Q: What does PBE give for TiMoN2 (space group P-6m2) ([1-100] axis strained uniaxially by +1.2%)?
A: The atomic volume is 9.9 A^3/atom.

Task: estimate the PBE+D3(BJ) result for ordered W0.25Mo0.75S1.25Se0.75 (space group Pm) (uniaxial strain ∥ [010]: +3%, transverse dimensions constant).
Answer: mean NN distance 2.432 Å, minimum first-shell distance around S 2.391 Å and longest S–X distance (X = first-shell neighbor) 2.431 Å

Task: estimate the PBEsol result for ordered InP0.6As0.4 (space group I-4m2).
Answer: elastic stiffness constant C33 87.42 GPa, elastic stiffness constant C44 39.39 GPa, ν (Hill average) 0.293, empirical-model Hv 4.486 GPa, longitudinal acoustic velocity (polycrystalline average) 4.447 km/s and shear sound speed (polycrystalline) 2.408 km/s

In the lab, unstrained Zn2NCl (Pna21) shows a band gap of 3.21 eV.
Q: What does PBE+D3(BJ) give for Zn2NCl (space group P3m1) (+2% equibiaxial strain in (0001), other strain components zero) (remark: doubtful: the gap is so narrow that the bands may be crossed or inverted)?
A: The computed minimum direct band gap is 0.053 eV.

Task: estimate the MACE-MPA-0+D3(BJ) (machine-learned potential) result for w-boron monoarsenide.
Answer: elastic stiffness constant C44 67.26 GPa

Task: estimate the PET-OMat-S (machine-learned potential) result for KPb2Br5 (space group I4/mcm).
Answer: Hill-averaged shear modulus GH 7.33 GPa, E_Hill 18.60 GPa, elastic stiffness constant C11 28.06 GPa, elastic stiffness constant C12 15.83 GPa, elastic stiffness constant C13 6.10 GPa and elastic stiffness constant C33 16.65 GPa

Experiment gives WTe2 (Pmn21) a Young's modulus of 149.1 GPa (monolayer).
Task: estimate the rev-vdW-DF2 result for 2H-tungsten(IV) telluride (space group P6_3/mmc).
Answer: Hill-averaged shear modulus GH 29.16 GPa, E_Hill 70.17 GPa, elastic stiffness constant C11 130.1 GPa, elastic stiffness constant C12 29.25 GPa and elastic stiffness constant C13 11.38 GPa

Task: estimate the PET-OMAD-S (machine-learned potential) result for Sn3C2Ge (space group I-4m2).
Answer: E_f 0.67 eV atom⁻¹

Q: What does HSE06@PBE give for Ga5AlAs6 (space group P3m1) ([1-100] axis strained uniaxially by -0.8%)?
A: The computed band gap is 0.97 eV.

Q: What does PBE give for In6GeS (space group P-6m2) (at 1 gigapascals)?
A: The volume change is -3.493 %.

In the lab, unstrained CrN (Fm-3m) shows an ordered moment of 2.4 μB (for Cr, in the orthorhombic phase below the Néel point, by neutron diffraction).
Q: What does r²SCAN give for B1 chromium(III) nitride (lattice fixed to that of VN)?
A: The electronic density of states near the Fermi level (within about 0.2 eV) is 0.433 states/eV per atom, the average Fermi velocity is 2.504 10⁵ m/s, the spin polarization P close to the Fermi level is 75.97 % and the maximum spin magnetic moment on a single atom is 2.827 μ_B.

Task: estimate the PBE+U result for Sr2CoAl3O8 (space group P21).
Answer: lattice parameter along the a axis 5.234 Å, cell length b 9.014 Å, c 8.610 Å and lattice parameter β (conventional cell) 93.40 °

Task: estimate the PBE+D3(BJ) result for KLiHI (space group P4mm) (-1.5% biaxial strain in the (100) plane).
Answer: strain energy per atom 1.909 meV/atom and average of the two in-plane principal stresses (tension taken as positive) -0.821 GPa

Task: estimate the PET-MAD-S 1.6 (machine-learned potential) result for rock-salt scandium(III) nitride (under biaxial strain of -2.25% in the (001) plane).
Answer: strain energy per atom 18.89 meV/atom and average of the two in-plane principal stresses (tension taken as positive) -12.65 GPa

Q: What does r2SCAN+D3(BJ) give for HfPtSe4 (space group P2/m) (-0.5% biaxial strain in the (100) plane)?
A: The strain energy per atom is 0.484 meV/atom and the average of the two in-plane principal stresses (tension taken as positive) is -0.658 GPa.

Q: What does HSE06@PBE give for zircon-type yttrium orthoarsenate?
A: The computed band gap is 6.01 eV.

Q: What does rev-vdW-DF2 give for 2H-plumbous iodide (under biaxial strain of +3% in the (0001) plane)?
A: The strain energy per atom is 5.707 meV/atom and the average of the two in-plane principal stresses (tension taken as positive) is 0.702 GPa.

Task: estimate the rVV10 result for Sr2BiNbO6 (space group Pmm2) (remark: doubtful).
Answer: me* 1.67 m_0

Experiment gives RbF (NaCl structure, Fm-3m) a band gap of 10.3 eV.
Task: estimate the GW (G0W0 from PBE) result for RbF (space group P63/mmc).
Answer: computed band gap 8.12 eV

When unstrained Pb2MoO5 (C2/m) is measured, the volume is 17.19 Å³/atom (293 K, diffraction).
Q: What does PET-OMat-S (machine-learned potential) give for lanarkite-type lead oxymolybdate ([010] axis strained uniaxially by -1%)?
A: The atomic volume is 18.3 A^3/atom.

Q: What does PBE give for TaAsO (space group C2/m)?
A: The electronic density of states near the Fermi level (within about 0.4 eV) is 0.282 states/eV per atom.

Q: What does WC give for ordered CsHf0.5Ti0.5Br3 (space group P-3m1)?
A: The computed band gap is 0.00 eV.

Q: What does PBE give for Nb2CoGaS2 (space group Pm)?
A: The atomic volume is 15.5 A^3/atom.

Task: estimate the PBEsol result for ordered Sn0.25Ge0.25Si0.5O2 (space group P1) (under biaxial strain of -1.2% in the (001) plane).
Answer: computed minimum direct band gap 3.143 eV